DFT results

According to PBEsol, Si2C3 (I-4m2) (at 10 GPa) (remark: without LO-TO splitting) has a maximum zone-center phonon frequency (no LO-TO splitting) of 1044 1/cm. At the PBEsol level, CdZnSi2As4 (I-4) (remark: without LO-TO splitting) shows a maximum zone-center phonon frequency (no LO-TO splitting) of 389 1/cm. At the HSE06 level, Pb2Si (No. 119) (remark: without LO-TO splitting) shows a maximum zone-center phonon frequency (no LO-TO splitting) of 295 1/cm. At the PBEsol level, Ba3B2Ti3O12 (No. 189) (remark: without LO-TO splitting) shows a maximum zone-center phonon frequency (no LO-TO splitting) of 1320 1/cm. At the r²SCAN+D4 level, strontium peroxide (No. 63) (uniaxially strained by -2% along [100]) (remark: without LO-TO splitting) shows a maximum zone-center phonon frequency (no LO-TO splitting) of 885 1/cm. Experiment gives unstrained SrO2 (I4/mmm) a highest zone-centre phonon of 865 cm⁻¹ (powder, Raman). According to PBEsol, LiAgIn2Te4 (No. 82) (lattice fixed to that of LiAgGa2Te4) (remark: without LO-TO splitting) has a maximum zone-center phonon frequency (no LO-TO splitting) of 405 1/cm. According to PET-OMAD-S (machine-learned potential), W2FeB2 (No. 71) (remark: without LO-TO splitting) has a maximum zone-center phonon frequency (no LO-TO splitting) of 637 1/cm. According to rVV10, IrSF (No. 156) (remark: without LO-TO splitting) has a maximum zone-center phonon frequency (no LO-TO splitting) of 443 1/cm. According to r2SCAN, Ba6S5Te (C2/m) (+4.5% shear strain between [001] and [010]) (remark: without LO-TO splitting) has a maximum zone-center phonon frequency (no LO-TO splitting) of 219 1/cm. At the PBEsol level, wakefieldite (yttrium orthovanadate) (remark: without LO-TO splitting) shows a maximum zone-center phonon frequency (no LO-TO splitting) of 900 1/cm. Experiment gives it a highest zone-centre phonon of 891.1 cm⁻¹ (Raman). According to r2SCAN, C54 titanium disilicide (No. 70) (-2.4% isotropic strain within the (001) plane) (remark: without LO-TO splitting) has a maximum zone-center phonon frequency (no LO-TO splitting) of 448 1/cm. According to r2SCAN, rhombohedral LaAlO3 (R-3c) (+2.4% biaxial strain in the (10-10) plane) (remark: without LO-TO splitting) has a maximum zone-center phonon frequency (no LO-TO splitting) of 732 1/cm. According to r2SCAN, ScAl2N3 (I-4m2) (at 2.5 GPa) (remark: without LO-TO splitting) has a maximum zone-center phonon frequency (no LO-TO splitting) of 775 1/cm. At the PET-OMAD-S (machine-learned potential) level, Sn3Si11 (No. 160) (remark: without LO-TO splitting) shows a maximum zone-center phonon frequency (no LO-TO splitting) of 469 1/cm. According to PBEsol, V5Al (No. 123) (remark: without LO-TO splitting) has a maximum zone-center phonon frequency (no LO-TO splitting) of 342 1/cm. At the PBEsol level, MnPd2Pb (No. 225) (+2.4% isotropic strain within the (001) plane) (remark: without LO-TO splitting) shows a maximum zone-center phonon frequency (no LO-TO splitting) of 166 1/cm. At the PBEsol level, LaBS3 (C2/m) (remark: without LO-TO splitting) shows a maximum zone-center phonon frequency (no LO-TO splitting) of 702 1/cm. At the MACE-MPA-0 (machine-learned potential) level, Sc6CuAuIn4 (No. 139) (remark: without LO-TO splitting) shows a maximum zone-center phonon frequency (no LO-TO splitting) of 196 1/cm. At the r2SCAN level, MnZnGe (P4/nmm) (remark: not the ground state; without LO-TO splitting) shows a maximum zone-center phonon frequency (no LO-TO splitting) of 253 1/cm. According to r2SCAN, GaAl3As2PSb (No. 6) (+0.5% isotropic strain within the (001) plane) (remark: without LO-TO splitting) has a maximum zone-center phonon frequency (no LO-TO splitting) of 408 1/cm. According to PBEsol, alpha-PbO2-type tin dioxide ((001) in-plane biaxial strain of +2.4%, no out-of-plane cell relaxation) (remark: without LO-TO splitting) has a maximum zone-center phonon frequency (no LO-TO splitting) of 659 1/cm. Experiment gives unstrained SnO2 (rutile, P42/mnm) a highest zone-centre phonon of 776 cm⁻¹ (single crystal, B2g, Raman). At the HSE06 level, full-Heusler MnCo2Ge (remark: without LO-TO splitting) shows a maximum zone-center phonon frequency (no LO-TO splitting) of 279 1/cm. According to LDA, RhPtSi (No. 216) (remark: without LO-TO splitting) has a maximum zone-center phonon frequency (no LO-TO splitting) of 369 1/cm. According to PBEsol, Mg2Zn2S3Se (No. 6) (+1.6% strain along the [010] axis, no transverse cell relaxation) (remark: without LO-TO splitting) has a maximum zone-center phonon frequency (no LO-TO splitting) of 346 1/cm.